Computed values

| Crystal | Space group | Method | Mean atomic volume [Å³ per atom] | experimental value |
|---|---|---|---|---|
| D022 Pd3Ta | I4/mmm | GGA-PBEsol | 14.9 | volume = 15.01 Å³/atom (diffraction) |